| Formula | Symmetry | Case | Theory | Remark | Magnetic moment per atom [Bohr magnetons per atom] | lab value |
|---|---|---|---|---|---|---|
| Hf2Zr2MnFe3 | #99 | (2+2) SL | BLYP | - | 0.0 | - |
| D03-ordered Fe3Al | - | - | TASK | - | 1.9 | saturation moment per atom 1.3 μB |
| KGdS2 | #166 | - | HSE06 hybrid DFT | - | 1.8 | - |
| LuScMn2Ru2Si2Ge2 | C222 | 1 + 1 superlattice | optB88-vdW | - | 0.5 | - |
| ordered Hf0.5Ti0.5I2.5Br0.5 | #8 | (1+1) SL | r2SCAN+D3(BJ) | doubtful: the k-mesh, or the interpolation on it, may be too coarse | 0.1 | - |
| CuNi | #164 | (2+2) SL | r2SCAN meta-GGA | - | 0.3 | - |
| MnPdAl2 | #123 | - | WC | - | 0.5 | - |
| HfFe2Al | #225 | - | r2SCAN meta-GGA | - | 0.2 | - |
| quaternary Heusler MnFeCoGa | - | (1+1) SL | DFT-LDA | - | 0.8 | MnFeCoGa (F-43m): saturation moment per atom 0.8 μB (5 K, SQUID magnetometry) |
| Hf2Fe7 | #12 | - | r2SCAN meta-GGA | - | 1.7 | - |
| Rh6CoNi | #123 | (1+1) SL | DFT (PBEsol) | doubtful | 0.5 | - |
| TiCrAu10 | #47 | (1+1) SL | r2SCAN meta-GGA | - | 0.4 | - |